Crystal & Symmetry & System & Functional & Remark & Result & expt. \\
\hline
CdCuAg$_{4}$ & C2/m, No. 12 & - & MS-B86bl & - & density of states within about 0.2 eV of the Fermi level 0.270 states/eV per atom & - \\
Au$_{7}$Pt & Fm$\bar{3}$m, No. 225 & - & r2SCAN meta-GGA & - & resistivity at 300 K 3.7 μΩ cm & - \\
La6AsP3Se2 & C2 & +0.8% biaxial strain in the (100) plane & HISS+SOC & - & volume 28.3 Å³ per atom & - \\
6H-SiC & P6$_{3}$mc, No. 186 & under biaxial strain of +0.5% in the (10$\bar{1}$0) plane & r2SCAN meta-GGA & - & volume 10.4 Å³ per atom & unstrained SiC (6-layer polytype, P63mc): volume = 10.36 Å³/atom (diffraction) \\
In$_{2}$Al$_{3}$AsBi$_{4}$ & R3m, No. 160 & - & PET-OMAD-S (machine-learned potential) & - & bulk modulus 41 GPa & - \\
SnGePAs & R3m, No. 160 & at the lattice parameters of ZnGePAs & HSE06 hybrid DFT & - & calculated band gap 0.00 eV & - \\
LaScSe$_{2}$ & R3m, No. 160 & at the lattice parameters of YScSe$_{2}$ & DFT (PBEsol) & - & calculated band gap 0.00 eV & - \\
AuZn$_{2}$Ge & P6$_{3}$/mmc, No. 194 & - & SevenNet-l3i5 (machine-learned potential) & without LO-TO splitting & top optical phonon 163 cm⁻¹ & - \\
TiCu$_{3}$ & Pm$\bar{3}$m, No. 221 & at the lattice parameters of TiPd$_{3}$ & HSE06 hybrid DFT & - & density of states within about 0.2 eV of the Fermi level 0.780 states/eV per atom; spin polarisation near the Fermi level 48.49 %; largest spin moment on one atom 1.488 μB & - \\
InGaB$_{2}$Sb$_{4}$ & Amm2, No. 38 & - & r2SCAN meta-GGA & without LO-TO splitting & top optical phonon 509 cm⁻¹ & - \\
BaAl$_{2}$Se$_{4}$ & Ama2, No. 40 & - & revPBE0 & - & calculated band gap 4.31 eV & - \\
EuCoGe3 & I4mm & - & SevenNet-l3i5 (machine-learned potential) & - & volume 18.6 Å³ per atom & - \\
YRh$_{2}$Zn$_{3}$ & P6/mmm, No. 191 & - & SevenNet-l3i5 (machine-learned potential) & without LO-TO splitting & top optical phonon 248 cm⁻¹ & - \\
YInSc$_{2}$Te$_{2}$ & P4mm, No. 99 & ε$_{biax}$ = +1.6% in the (001) plane, all other strains zero & HSE06 hybrid DFT & - & calculated band gap 0.00 eV & - \\
GaB$_{3}$PAs$_{3}$ & Cm, No. 8 & - & HSE06 hybrid DFT & - & energy of formation -0.11 eV per atom & - \\
Ge$_{6}$SiO$_{8}$ & F$\bar{4}$3m, No. 216 & - & MS1 & doubtful: it includes the strain energy of another functional's geometry & energy of formation -1.49 eV per atom & - \\
AlBN$_{2}$ & Pmn2$_{1}$, No. 31 & external pressure of 12 GPa & PET-OMat-S (machine-learned potential) & - & mean lattice thermal conductivity at 300 K 90.64 W/(m K); mean lattice thermal conductivity at 300 K with a single isotope of each element 92.87 W/(m K) & - \\
GaAlSe$_{3}$ & R3c, No. 161 & - & DFT (PBEsol) & - & shear modulus (Hill average) 31.65 GPa; Young's modulus (Hill average) 83.62 GPa; elastic constant C11 130.0 GPa; elastic constant C12 63.03 GPa; elastic constant C13 45.29 GPa & - \\
FePbF$_{6}$ & Fm$\bar{3}$m, No. 225 & - & HSE06 hybrid DFT & - & calculated band gap 0.00 eV & - \\
TaIrNi & P6$_{3}$/mmc, No. 194 & - & DFT (PBEsol) & - & energy of formation -0.49 eV per atom & - \\
Ta2NbWRu2 & Cmmm & -1.5% uniaxial strain along [001] & DFT (PBEsol) & - & calculated band gap 0.00 eV & - \\
NbWAl & Cmcm, No. 63 & - & optB88-vdW & - & calculated band gap 0.00 eV & - \\
Al$_{2}$PAsO$_{8}$ & Cmmm, No. 65 & - & SevenNet-l3i5 (machine-learned potential) & - & shear modulus (Hill average) 141.1 GPa; Young's modulus (Hill average) 347.9 GPa; Poisson's ratio (Hill average) 0.233; longitudinal speed of sound in a polycrystal 9.457 km/s; transverse speed of sound in a polycrystal 5.580 km/s; elastic Debye temperature 891.9 K & - \\
CdInPS & R3m & - & HSE06 hybrid DFT & - & calculated band gap 1.53 eV & - \\